Computed values

r²SCAN gives the (110) surface of tetragonal PdCrO4 (I41md) (6.7 Å thick) an electron affinity of 6.5 eV.
r2SCAN+SOC predicts that Zr2PbC MAX phase (remark: doubtful: it includes the strain energy of another functional's geometry) has a formation energy of -0.8 eV/atom.
TASK gives a neutral aluminum vacancy (site 1 of 2) in monoclinic Ga4Al2PAs5 (Pm) (cell size N_atoms = 24) a theoretical widest gap near the Fermi level of 1.632 eV and a theoretical gap between filled and empty levels of 0.000 eV.
vdW-DF3-opt2 gives a substitutional chlorine impurity at the selenium site (next to 1 Ge, 3 Li and 2 Zr) in monoclinic Li2GeZrSe4 (P2/m) (1/16 substitution) (remark: doubtful: it includes the strain energy of another functional's geometry) a substitution energy of -0.6 eV.
GGA-PBEsol gives the (10-10) surface of hexagonal Ca3RhGa3Ge2 (P-62m) (17.8 Å thick) a density of states within about 0.2 eV of the Fermi level of 0.621 states/eV per atom.
HLE17 gives the (100) surface of tetragonal Y3PSb2 (I4/mmm) (6.3 Å thick) a work function of 4.5 eV.
OFR2 predicts that BaCuSbSe3 (P-1) has a theoretical widest gap near the Fermi level of 0.487 eV and a theoretical gap between filled and empty levels of 0.487 eV.
r2SCAN+D3(BJ) predicts that HfSn4S3Se7 (P3m1) has a lattice constant a of 3.761 Å and a lattice constant c of 30.69 Å.
r2SCAN+rVV10 predicts that kesterite CZTSe has a theoretical widest gap near the Fermi level of 0.261 eV and a theoretical gap between filled and empty levels of 0.085 eV. In the lab, Cu2ZnSnSe4 (I-4) shows a band gap of 0.95 eV (tetragonal (kesterite or stannite), 300 K, spectroscopic ellipsometry).
PET-OMAD-S (machine-learned potential) predicts that a neutral scandium vacancy in C14 Laves phase ScTc2 (P63/mmc) (Sc-rich limit, 36-atom supercell) has a formation energy of 4.6 eV.
GGA-PBEsol predicts that monoclinic Fe5Ir6Ga (C2/m) (remark: not the ground state) has a formation energy of -0.1 eV/atom.
HSEsol gives a substitutional yttrium impurity at the lanthanum site in orthorhombic La2Au4ZnGa3 (C222) (1/6 substitution) a density of states within about 0.4 eV of the Fermi level of 0.439 states/eV per atom.
HSE06 gives a neutral Ga vacancy (site 2 of 7) in Ga7As6Sb (Cm) (42-atom cell) (remark: doubtful: the step to a band edge, which was taken from another method's bands, may not hold here) a theoretical gap between filled and empty levels of 0.000 eV.
GGA-PBEsol gives Mn substituting for Ni (site 4 of 4) in Pd3Ni4 (R3m) (25% Mn) a lattice constant a of 2.660 Å, a lattice constant c of 43.79 Å, a mean distance from the doped site to its 12 nearest neighbours of 2.609 Å and a change in volume per atom of 2.918 %.
HSE06 gives monoclinic Cd5SSeTe3 (Cm) a formation energy of -0.6 eV/atom.
rev-vdW-DF2 gives the (10-10) surface of rhombohedral ScPd4Ga2Al (R-3m) (6.3 Å thick) a density of states within about 0.2 eV of the Fermi level of 0.561 states/eV per atom.
GGA-PBEsol predicts that rhombohedral BaLa2Pt (R-3m) (remark: without LO-TO splitting) has a highest zone-center phonon frequency of 122 cm-1.
AM05 predicts that a substitutional titanium impurity at the scandium site in monoclinic Sc4Zr (C2/m) (1/24 substitution) (remark: doubtful: it includes the strain energy of another functional's geometry) has a substitution energy of 0.3 eV.
vdW-DF2 gives the (100) surface of tetragonal RuIn3 (P42/mnm) (17.5 Å thick) a work function of 4.0 eV.
optB88-vdW gives the (001) surface of monoclinic SiGe (C2/m) (6.7 Å thick hydrogen-passivated film) (remark: doubtful: the cell's symmetry or starting geometry may have kept it from a lower structure) an electron affinity of 3.4 eV.
HSE06 predicts that the (100) surface of tetragonal MnPdNiGa (I-4m2) (9.5 Å thick) has a net magnetic moment of 1.3 μB/atom.
r²SCAN gives neutral palladium on the zirconium site (site 2 of 2) in hexagonal ZrPdAs (P63/mmc) (pure-element reservoirs, 36-atom supercell) (remark: doubtful) a formation energy of 2.4 eV.
HSE06 predicts that orthorhombic Mg3NiO4 (Cmmm) has a bulk modulus of 178 GPa.
r²SCAN predicts that a (001) film of TiPdP (thickness t ≈ 11 Å (ordered-cell indices), V substitution at the outermost Ti sites) has a theoretical band gap of 0.0 eV.
r²SCAN gives the neutral boron interstitial in orthorhombic TaNiP (Pnma) (pure-element reservoirs, 24-atom supercell) a formation energy of 3.4 eV.
GGA-PBEsol gives a substitutional manganese impurity at the chromium site in alpha-TiCr2 (1/16 substitution) a density of states within about 0.4 eV of the Fermi level of 0.662 states/eV per atom.
HISS gives trigonal PdNiAgIn2 (P3m1) a density of states within about 0.4 eV of the Fermi level of 0.360 states/eV per atom.
SevenNet-0 (machine-learned potential) predicts that the (100) surface of tetragonal Ni5Ga2Si (I4/mmm) (5.4 Å thick) has a surface energy of 1.4 J/m2.
GGA-PBEsol gives a (010) film of In5P2Sb3 (thickness t ≈ 9 Å (ordered-cell indices), Al substitution at the outermost In sites) a mean distance to the nearest neighbour of 2.704 Å, a height between the outermost atoms of 5.915 Å and a distance from a replaced site to the nearest atom of the rest of the film of 2.475 Å.
mBEEF gives Ti6InBi (Amm2) a density of states within about 0.4 eV of the Fermi level of 1.224 states/eV per atom.
HSE06 predicts that a neutral O vacancy (next to 5 Mg and 1 V) in Mg6VZnO8 (P4/mmm) (32-atom cell) has a theoretical widest gap near the Fermi level of 2.244 eV, a theoretical gap between filled and empty levels of 2.244 eV, a net spin moment of the cell of 6 μB and a largest spin moment on one atom of 2.378 μB.
TASK gives monoclinic AlGaSSe2 (Cc) a hole mass (harmonic mean over directions) of 1.256 m_e.